CrHf2CN2 (space group P3m1), (11-20) surface, 7.9 Å film by PET-OMat-S (machine-learned potential) → surface energy 2.6 J m-2
B11SiAs2 (space group P1), long dopant–dopant distance by r2SCAN meta-GGA → calculated largest eigenvalue gap in the neighborhood of the Fermi level 1.960 eV, calculated occupied-unoccupied gap 0.000 eV
galena (PbS) (space group Fm-3m), (001) surface, 9.0 Å film by r2SCAN meta-GGA → calculated min. direct gap 1.282 eV [measured: bulk PbS (rocksalt, Fm-3m): smallest direct gap 0.41 eV (300 K)]
MnReS4 (space group P-1), two-dimensional crystal, 1 layer thick by PBE+D3(BJ) → conduction band minimum below the vacuum level 4.8 eV
LiPt3CdZn3 (space group P-4m2), Na substituting for Li, 1 in 4 by DFT (PBEsol) → substitution energy E_sub 1.4 eV
Al2O3 (space group R3m) by rigid-ion Morse (force field) → average volume per atom 9 A^3/atom [measured: Al2O3 (R-3c): volume 8.47 Å³/atom (diffraction)]
ordered In0.5Al0.5N (space group P3m1) by HSE06 hybrid DFT → calculated largest eigenvalue gap in the neighborhood of the Fermi level 1.743 eV, calculated occupied-unoccupied gap 1.743 eV [measured: In0.5Al0.5N (alloy, wurtzite, P63mc): optical gap 2.56 eV (film, sputtered on sapphire, degenerate n-type 10^20-10^21 cm-3, Burstein-Moss shifted)]
LiNbO3-type LiTaO3, (11-20)-oriented surface, 7.8-Å-thick slab by revPBE (remark: doubtful: it includes the strain energy of another functional's geometry) → surface energy 1.2 J m-2
Sc4YN5 (space group C2/m) by HSE06 hybrid DFT → calculated bandgap energy 1.0 eV
LiGaS2 (space group Pna21) by DFT-LDA (remark: doubtful: it includes the strain energy of another functional's geometry) → heat of formation -1.1 eV atom⁻¹
Ag, (111) film, about 12 Å thick by revPBE → N(E) within ~0.2 eV of E_F 0.275 states/eV per atom
monoclinic KO3Cl (space group P21/m) by PBE+D3 → average volume per atom 18 A^3/atom [measured: volume 17.05 Å³/atom (diffraction)]
Co6Pd (space group C2/m), (100)-oriented surface, 8.4-Å-thick slab by DFT (PBE) → magnetization M 1.6 μB/atom
NbP (space group I41md), W substitutional on Nb, substituted fraction x = 1/18 by r2SCAN meta-GGA → calculated occupied-unoccupied gap 0.000 eV
Sn2CGe (space group R3m), neutral vacancy on the Ge sublattice, relative to the pure elements, supercell of 28 atoms by DFT (PBEsol) (remark: doubtful: it includes the strain energy of another functional's geometry) → formation enthalpy -0.1 eV
In3GaAlPAs4 (space group Cm) by r2SCAN meta-GGA → average volume per atom 26 A^3/atom
Ga5P4As (space group Cm) by PBE0@PBE → calculated bandgap energy 2.7 eV [measured: Ga5P4As (alloy, F-43m): band gap 2.2 eV (300 K)]
BiSb3Te6 (space group Cm), two-dimensional crystal, layer count 2 by PBE+D3 → calculated bandgap energy 0.5 eV [measured: bulk BiSb3Te6 (alloy, R-3m): band gap 0.17 eV (FTIR absorption edge)]
AgCo3 (space group Pm-3m), (111)-oriented surface, 4.3-Å-thick slab by EAM (force field) → surface energy 1.4 J m-2
CoAg (space group P-6m2), (11-20) surface, 9.3 Å film by MACE-MPA-0 (machine-learned potential) → surface energy 0.7 J m-2
rock-salt PbSe (space group Fm-3m), (001)-oriented surface, 9.2-Å-thick slab by r2SCAN+rVV10 (remark: doubtful: it includes the strain energy of another functional's geometry) → surface energy 0.4 J m-2
TiTaC2 (space group R-3m), neutral vacancy on the Ti sublattice, 28-atom supercell by DFT (PBEsol) → N(E) within ~0.4 eV of E_F 0.246 states/eV per atom
Sc3InO6 (space group R3) by DFT (PBE) (remark: doubtful) → hole effective mass (harmonic mean over directions) 2.237 mₑ
SrCu2O3 (space group Cmmm), (100)-oriented surface, 3.9-Å-thick slab by r2SCAN meta-GGA → conduction band minimum below the vacuum level 4.4 eV
Janus PtSSe (space group P3m1), two-dimensional crystal, layer count 4 by PBE+D3(BJ) → average nearest-neighbor distance 2.448 Å, thickness t measured between outermost atomic centres 16.85 Å, mean spacing of neighbouring layers 4.775 Å
ordered W0.5Mo0.5Si2 (space group P4/mmm), neutral vacancy on the Mo sublattice, 24-atom supercell by PW91 → N(E) within ~0.4 eV of E_F 0.186 states/eV per atom
Sb2S3 (space group C2/m), two-dimensional crystal, 1 layer thick by DFT (PBE) → calculated min. direct gap 1.357 eV [measured: bulk Sb2S3 (Pnma): smallest direct gap 1.72 eV (single crystal, optical absorption)]
CuSe (space group P4/nmm), two-dimensional crystal, 1 layer thick by PBEsol+D3(BJ)+SOC → N(E) within ~0.2 eV of E_F 0.638 states/eV per atom
MgAg2 (space group C2/m), neutral Ag vacancy (site 2 of 3), 36-atom cell by DFT (PBE) → N(E) within ~0.4 eV of E_F 0.319 states/eV per atom
cubic GaAs, (110)-oriented surface, 12.2-Å-thick slab by PET-MAD-S 1.6 (machine-learned potential) → surface energy 0.7 J m-2 [measured: surface energy 0.73 J/m² (single crystal, (110) face, indentation bend fracture)]
In6P5Sb (space group P1), neutral In vacancy (site 6 of 6), 36-atom cell, from the pure elements by SevenNet-l3i5 (machine-learned potential) → formation enthalpy 2.6 eV
Mg2Sc (space group P63/mmc) by r2SCAN meta-GGA → cell length a 3.244 Å, cell parameter along the c axis 15.59 Å